DFT results

Crystal	Space group	Case	Functional	Remark	Result	measured
monoclinic RuRb$_{4}$O$_{4}$	#12	-	r²SCAN	-	mean atomic volume 21 A^3/atom	-
CsK3	P63/mmc	(11-21) surface	r²SCAN+rVV10	-	γ$_{surf}$ 0.1 J/m^2	-
orthorhombic elemental gallium	#64	(100) slab	r²SCAN+rVV10	-	work function 4.5 eV	Ga (Cmce): work function = 4.2 eV
triclinic Hg$_{8}$Sr$_{8}$OS$_{15}$	#1	-	HSEsol	-	mean atomic volume 29 A^3/atom	-
triclinic Cd$_{3}$Ta(H$_{2}$PO$_{3}$)$_{8}$·4H$_{2}$O	#1	-	r²SCAN+rVV10	-	mean atomic volume 10 A^3/atom	-
trigonal IrInBa$_{2}$O$_{6}$	#164	-	r²SCAN	-	ρ$_{calc}$ 7.77 g/cm³; signed distance to the hull of all other phases (positive above) 20 meV/atom; cohesion energy 5.11 eV per atom; total density of states (TDOS) at E$_{F}$ 0.11 per eV per atom	-
tetragonal CdBi$_{2}$O$_{4}$	#141	neutral vacant Bi site (Va$_\text{Bi}$)	r²SCAN	-	change in total supercell magnetisation on introducing a vacancy 1 Bohr magnetons	-
LN-type zinc tin trioxide	-	-	derived from HSE06, and from the study of doping limits (r²SCAN, against HSE06's band edges)	-	separation of the n-type and p-type Fermi-level pinning energies 2.12 eV	-
rhombohedral AlCdSbTe	#160	(11$\bar{2}$0) slab	r²SCAN+D3	-	depth of the valence band maximum below the vacuum level in semilocal DFT 5.17 eV; semilocal electron affinity χ = E$_{vac}$ − E$_{C}$ 3.63 eV	-
orthorhombic pentamagnesium digallide	#72	interstitial H atom (H$_\text{i}$)	r²SCAN	in a cell of 14 atoms	H–host binding energy for a single guest atom -0.36 eV; V(host + one H atom) − V(host) 4.0 Å^3	-
rutile (titania)	-	interstitial Al atom (Al$_\text{i}$)	r²SCAN	-	V(host + one Al atom) − V(host) 12.9 Å^3; change in total cell magnetisation on addition of one aluminum atom 2.93 Bohr magnetons	-
orthorhombic SnIn$_{5}$Sb$_{3}$Te	#20	-	r²SCAN+rVV10	-	net magnetization 0.0 μ_B/atom	-